First-principles data

Task: estimate the r2SCAN+U result for trigonal Ga4V2O9 in P-3c1.
Answer: heat capacity per unit mass at 300 K 0.545 J/(g K)

Task: estimate the HSE06+SOC result for holes in CdGa4Sb4S in R3m.
Answer: thermoelectric power at 600 K and a carrier density of 1e+18 cm⁻³ 394 μV K⁻¹, thermoelectric power at 600 K and a carrier density of 1e+19 cm⁻³ 205 μV K⁻¹ and thermoelectric power at 600 K and a carrier density of 1e+20 cm⁻³ 81 μV K⁻¹

Q: What does r²SCAN give for monoclinic NiPd3Si4 in P2_1/m?
A: The Drude plasma frequency is 5.1 eV, the rms Fermi velocity is 0.73 ×10⁶ m/s, the ħω_ln is 18 meV, the Allen–Dynes root-mean-square phonon frequency ω2 is 23 meV, the λ⟨ω²⟩ is 190 meV² and the phonon energy at which the cumulative electron-phonon coupling λ(ω) reaches half its total is 17 meV.

Q: What does r2SCAN+U give for rhombohedral Ca3NiMnO6 in R-3c (at T = 600 K)?
A: The lattice component of thermal conductivity (κl) is 2.7 W/m-K, the kL (no isotope scattering) is 2.7 W/m-K, the lattice thermal conductivity of a polycrystal with 100 nm grains is 2.4 W/m-K, the phononic thermal diffusivity is 0.80 mm²/s, the CV/V is 3.39 MJ/(m³ K) and the anharmonic phonon line width in % of frequency (heat-capacity-weighted average) is 5.6.

Q: What does r2SCAN+rVV10 give for churchite-type YPO4·2H2O?
A: The rms atomic displacement of yttrium per Cartesian direction at 298 K is 0.077 Å, the rms atomic displacement of hydrogen per Cartesian direction at 298 K is 0.161 Å, the rms atomic displacement of phosphorus per Cartesian direction at 298 K is 0.075 Å and the rms atomic displacement of oxygen per Cartesian direction at 298 K is 0.105 Å.

Task: estimate the r²SCAN result for Mg2GeO4 in Pnma.
Answer: dω_max/dP 5.2 cm-1/GPa, −∂ln ν/∂ln V for the topmost phonon mode 0.78, minimum mode Grüneisen parameter for frequencies at or above 50 cm-1 -0.4 and incompressibility 121 GPa
In experiments on it, the bulk modulus is 124.6 GPa (powder, synchrotron XRD in a diamond-anvil cell).

Task: estimate the r²SCAN result for monoclinic ZrAsO4 in Cm (at T = 300 K).
Answer: cubic anharmonic force as a percentage of the harmonic force at classical thermal displacements 15, percentage of the inverse lifetime of heat-carrying phonons due to four-phonon collisions 16 and coherence contribution to lattice thermal conductivity in percent 7

Q: What does HSE06+SOC give for electrons in cubic Ag3AsO4 (silver(I) arsenate) in P-43n?
A: The thermoelectric power at 900 K and a carrier density of 1e+18 cm⁻³ is -490 μV K⁻¹, the thermoelectric power at 900 K and a carrier density of 1e+19 cm⁻³ is -296 μV K⁻¹ and the thermoelectric power at 900 K and a carrier density of 1e+20 cm⁻³ is -124 μV K⁻¹.

Task: estimate the r2SCAN+rVV10 and r2SCAN result for triclinic Sr2B2S5 in P1.
Answer: Fröhlich polaron coupling constant for holes 2.93, polaron binding energy for holes 87 meV, polaron effective mass mp* (holes) 2.1 m₀ and average LO phonon energy 29 meV

Task: estimate the HSE06 result for the Se 3d5/2 core level of triclinic ordered Sb2Se0.75S2.25 in P-1.
Answer: binding energy with respect to the top of the valence band 52.43 eV

Q: What does r2SCAN+rVV10 give for trigonal HfSeS in P3m1 (at T = 600 K)?
A: The median mean free path of heat carriers is 33 nm, the median heat-carrier speed is 2.8 km s⁻¹ and the κ-weighted median phonon relaxation time is 11 ps.

Q: What does r2SCAN+SOC give for electrons in monoclinic ordered AgAlTe0.5S1.5 in C2?
A: The thermoelectric power at 300 K and a carrier density of 1e+18 cm⁻³ is -307 μV K⁻¹, the thermoelectric power at 300 K and a carrier density of 1e+19 cm⁻³ is -131 μV K⁻¹ and the thermoelectric power at 300 K and a carrier density of 1e+20 cm⁻³ is -35 μV K⁻¹.

Q: What does r²SCAN give for orthorhombic Ba3Ti2O7 in Fmm2?
A: The average vibrational frequency of the barium atoms is 114 cm-1, the average vibrational frequency of the titanium atoms is 303 cm-1 and the average vibrational frequency of the oxygen atoms is 372 cm-1.

Q: What does r2SCAN+U+rVV10 give for CdI2-type titanium dichloride?
A: The average on-site force constant of Ti is 130 N/m and the average on-site force constant of Cl is 85 N/m.

Task: estimate the r²SCAN result for triclinic Ca3Al3N5 in P-1.
Answer: rms atomic displacement of calcium per Cartesian direction at 298 K 0.089 Å, rms atomic displacement of aluminum per Cartesian direction at 298 K 0.064 Å and rms atomic displacement of nitrogen per Cartesian direction at 298 K 0.080 Å

Q: What does r²SCAN give for tetragonal TiSn2O6 in P4_2/mnm?
A: The Fröhlich α (electrons) is 2.27, the polaron binding energy for electrons is 190 meV, the electron polaron effective mass is 1.7 m₀, the Fröhlich polaron coupling constant for holes is 2.67, the polaron binding energy for holes is 226 meV and the polaron effective mass mp* (holes) is 2.8 m₀.